DFT-r2SCAN run on Sr4Ge2O [P21/m] finished: net spin moment = 0.00 μB/atom
r²SCAN+rVV10 run on triclinic CoSn15Te16 [#1] finished: net spin moment = 0.00 μB/atom
DFT-r2SCAN run on orthorhombic MgGa2SnN4 [#31] finished: net spin moment = 0.00 μB/atom
DFT-r2SCAN run on hexagonal GdCuSn [#186] finished: net spin moment = 0.00 μB/atom
DFT-r2SCAN run on orthorhombic Rb2CrO4 [#62] finished: net spin moment = 0.00 μB/atom
DFT-r2SCAN run on tetragonal NbSiAs [#129] finished: net spin moment = 0.00 μB/atom
r²SCAN+rVV10 run on La3GaO [Pm-3m] finished: net spin moment = 0.00 μB/atom
r²SCAN+rVV10 run on triclinic Pd4Cu5Al [#2] finished: net spin moment = 0.00 μB/atom
DFT-r2SCAN run on monoclinic Sc16Co24Ir7Ag [#12] finished: net spin moment = 0.00 μB/atom
DFT-r2SCAN run on rhombohedral BaSiF6 [#166] finished: net spin moment = 0.00 μB/atom
optB86b-vdW run on triclinic YPSe4 [#2] finished: net spin moment = 0.00 μB/atom
r²SCAN+U run on CaVSiO5 [C2/c] (remark: the magnetic order is undecided) finished: net spin moment = 0.00 μB/atom
DFT-r2SCAN run on Lu6Ge4O17 [P2/c] finished: net spin moment = 0.00 μB/atom
r²SCAN+rVV10 run on monoclinic Ba2In2Bi3 [#12] finished: net spin moment = 0.00 μB/atom
DFT-r2SCAN run on cubic Mg31TlGe16 [#217] finished: net spin moment = 0.00 μB/atom
vdW-DF3-opt2 run on tetragonal Sr2Sc2Sn2O [#139] finished: net spin moment = 0.00 μB/atom
DFT-r2SCAN run on orthorhombic WCo2B4 [#71] finished: net spin moment = 0.00 μB/atom
DFT-HSE06 run on M'-type GdTaO4 (remark: the magnetic order is undecided) finished: net spin moment = 0.00 μB/atom; vs experiment: GdTaO4 (C2/c): saturation moment per atom = 1.147 μB (powder, saturating magnetisation at 2 K and 9 T)
r²SCAN+rVV10 run on Ca4As3 [Pbam] finished: net spin moment = 0.00 μB/atom
r²SCAN+U run on rhombohedral Zn2CoTeO6 [#146] finished: net spin moment = 0.00 μB/atom
DFT-r2SCAN run on AgSbN2 [I-42d] finished: net spin moment = 0.00 μB/atom
PBE0 run on Sr3AgMg8(PO4)8 [P-1] (remark: the magnetic order is undecided) finished: net spin moment = 0.02 μB/atom
DFT-r2SCAN run on tetragonal ZrNbCu [#129] finished: net spin moment = 0.00 μB/atom
r²SCAN+rVV10 run on tetragonal CdAl4Sb4S [#82] finished: net spin moment = 0.00 μB/atom
DFT-r2SCAN run on RbP3O8 [P-3] finished: net spin moment = 0.00 μB/atom
DFT-HSE06 run on orthorhombic perovskite BaTiO3 finished: net spin moment = 0.00 μB/atom
r²SCAN+rVV10 run on monoclinic Th2CBr3 [#12] finished: net spin moment = 0.00 μB/atom
DFT-r2SCAN run on MnPt4Zn3 [P4/mmm] finished: net spin moment = 0.58 μB/atom
HSEsol run on triclinic In24Al7SbN32 [#1] finished: net spin moment = 0.00 μB/atom
r²SCAN+rVV10 run on Cu2MgSiTe4 [I-42m] finished: net spin moment = 0.00 μB/atom
DFT-r2SCAN run on orthorhombic U2Rh3Ge5 [#36] finished: net spin moment = 0.01 μB/atom
r²SCAN+U run on orthorhombic Sr2Fe2O5 [#69] finished: net spin moment = 0.00 μB/atom